Formula; Space group; Case; measured; Method; Remark; Result
LaYAl2O6; I-42m; at 4 GPa; -; SevenNet-0 (machine-learned potential); -; atomic volume 10.5 Å3/atom
orthorhombic ZrTi2MoSi8; C222, orthorhombic; -; -; DFT-r2SCAN; -; DOS near E_F (about ±0.4 eV) 0.324 states/eV per atom
FeCo2; P-6m2; +2.4% biaxial strain in the (0001) plane; -; WC; -; "DOS near E_F (about ±0.2 eV) 1.619 states/eV per atom; degree of spin polarisation around E_F -2.98 %; maximum site-projected spin moment 2.002 μ_B"
cubic calcium boride; Pm-3m, cubic; -; -; DFT-r2SCAN; -; lowest Γ-point phonon frequency excluding acoustic modes (imaginary reported as negative) 138.7 cm⁻¹
tetragonal TiZrGe2O8; I-4m2, tetragonal; -; -; DFT-PBE; doubtful: it includes the strain energy of another functional's geometry; formation energy per atom -2.30 eV per atom
Ru2GeO; P-6m2; -; -; MACE-MPA-0 (machine-learned potential); without LO-TO splitting; highest phonon wavenumber at q = 0 (without LO–TO splitting) 378 cm⁻¹
orthorhombic CaMgAsBr; Pmm2, orthorhombic; -; -; GW (G0W0@LDA); -; calculated E_gap 1.75 eV
monoclinic SrC2N2Te2; C2/c, monoclinic; -; -; DFT-PBEsol; -; atomic volume 23.0 Å3/atom
trigonal Mg3Cd3SeTe5; P3m1, trigonal; strained +3% in shear between [11-20] and [1-100]; -; HSE06@PBE; -; calculated min. direct gap 1.774 eV
Sn4SiGe5; R3m; -; -; DFT-r2SCAN; -; calculated E_gap 0.00 eV
trigonal In3Al5P8; P3m1, trigonal; -; -; DFT-r2SCAN; -; electron band mass 0.37 m0
trigonal In2PAs; P3m1, trigonal; -; -; DFT-r2SCAN; -; elastic-constant Debye temperature T_D 271.4 K
GaAlN2; Cm; +1% uniaxial strain along [010]; -; HSE06@PBE; -; calculated E_gap 4.27 eV
rhombohedral Sn2SSe; R-3m, rhombohedral; -; -; DFT-PBEsol; -; lowest Γ-point phonon frequency excluding acoustic modes (imaginary reported as negative) 34.00 cm⁻¹
tetragonal TiCoNiAg; P4mm, tetragonal; -; -; DFT-PBE; -; "DOS near E_F (about ±0.2 eV) 0.389 states/eV per atom; mean Fermi velocity ⟨v_F⟩ 2.576 10⁵ m/s; degree of spin polarisation around E_F -16.76 %; maximum site-projected spin moment 0.356 μ_B; direction-averaged Drude plasma frequency 2.488 eV; intraband plasma frequency ω_p (E ∥ ab) 2.401 eV"
tetragonal Mn6TaPtN2; P4/mmm, tetragonal; -; -; LAK; -; "DOS near E_F (about ±0.2 eV) 0.431 states/eV per atom; degree of spin polarisation around E_F 3.79 %; maximum site-projected spin moment 3.598 μ_B"
trigonal Pb3Si3C4Ge2; P3m1, trigonal; -3% [1-100] uniaxial strain, lateral dimensions fixed; -; rev-vdW-DF2; -; "mean nearest-neighbour distance 2.141 Å; minimum distance from Si to its nearest neighbors 1.872 Å; longest Si–neighbour distance in the first coordination sphere 2.448 Å"
trigonal Mg3ZnO4; P3m1, trigonal; +3% biaxial strain parallel to (11-20); -; PBE+D4; -; calculated E_gap 2.00 eV
HfTi3O8; C222; -; -; r2SCAN+D3(BJ)-ATM; -; "mean clamped-ion dielectric constant 5.426; long-wavelength index of refraction (isotropic average) 2.329"
trigonal InGa5P6; P3m1, trigonal; strained +3.6% in shear between [1-100] and [11-20]; -; DFT-r2SCAN; -; calculated min. direct gap 1.110 eV
Mo2C; Pbcn; -; band gap = 0 eV (a metal, no gap); DFT (LDA); -; calculated E_gap 0.00 eV
Hf2TiVN4; P2/m; -; -; SCAN; -; calculated E_gap 0.00 eV
monoclinic Sr2ZrSnO6; C2/m, monoclinic; -; -; DFT-PBE; -; lowest Γ-point phonon frequency excluding acoustic modes (imaginary reported as negative) 61.93 cm⁻¹
monoclinic HfSnSe4; P2/m, monoclinic; -; -; PET-OMAD-S (machine-learned potential); doubtful: it includes the strain energy of another functional's geometry; formation energy per atom -0.79 eV per atom
cubic caesium lead chloride; Pm-3m, cubic; -; -; DFT-PBE; -; electron band mass 0.26 m0
LaAl2C; P6222; -; -; MACE-MPA-0 (machine-learned potential); -; "second-order elastic constant C44 18.37 GPa; Poisson's ratio (Voigt–Reuss–Hill average) 0.425"
tetragonal Ag3Pd3Sb2; I-4m2, tetragonal; -; -; MACE-MPA-0 (machine-learned potential); without LO-TO splitting; highest phonon wavenumber at q = 0 (without LO–TO splitting) 149 cm⁻¹
cubic Pb2SSe; Fd-3m, cubic; -; -; DFT-PBE; -; atomic volume 28.5 Å3/atom
rhombohedral Ba2NdSbO6; R-3, rhombohedral; uniaxial strain ε = -3.6% along [0001]; -; CHGNet 0.3.0 (machine-learned potential); -; "strain-induced change in total energy 7.478 meV/atom; uniaxial stress (tension positive) -4.046 GPa"
tetragonal SMoO6; P4212, tetragonal; -; SMoO6 (C2/c): volume = 14.02 Å³/atom (diffraction); DFT-r2SCAN; -; atomic volume 13.3 Å3/atom
tetragonal MnZn3; P4/mmm, tetragonal; -; MnZn3 (α): ordered moment = 2.5 μB (for Mn, neutron diffraction); vdW-DF2; -; "DOS near E_F (about ±0.4 eV) 0.430 states/eV per atom; maximum site-projected spin moment 3.021 μ_B"
HfTe2; P-3m1; -1.5% uniaxial strain along [1-100]; -; optB88-vdW; -; atomic volume 31.4 Å3/atom